- Fe2RhPt8 (space group C2/m): r²SCAN number of electrons in occupied 3d states per Fe atom 6.4, band center ε_3d − E_F of occupied Fe states -3.90 eV, number of electrons in occupied 4d states per Rh atom 8.2, band center ε_4d − E_F of occupied Rh states -2.45 eV, number of electrons in occupied 5d states per Pt atom 9.0, band center ε_5d − E_F of occupied Pt states -3.55 eV
- Sr₃CaU₂N₆ (space group C2/m): r²SCAN conduction-band effective mass 0.70 m0
- Sc₂HfZn₃ (space group P4/mmm): r²SCAN formation enthalpy -0.34 eV atom⁻¹
- NaCoBr₃ (space group Ama2): r2SCAN+U+rVV10 calculated E_g 3.01 eV
- Sn₄Se₃S (space group Pmn2₁): HSE calculated E_g 0.64 eV; vs measured: Sn4Se3S (alloy, Pnma): band gap 0.99 eV (77 K)
- C13H13N3O2S (space group P-1): r2SCAN+rVV10 average Bader volume per C atom 9.1 Å³, average Bader volume per H atom 6.2 Å³, average Bader volume per O atom 14.9 Å³, average Bader volume per N atom 16.1 Å³, average Bader volume per S atom 25.7 Å³
- Rb2MoBr2F4 (space group I4/mmm): r2SCAN+U+rVV10 magnetization 0.10 T
- orthorhombic yttrium chromite: r2SCAN+U conduction-band effective mass 1.30 m0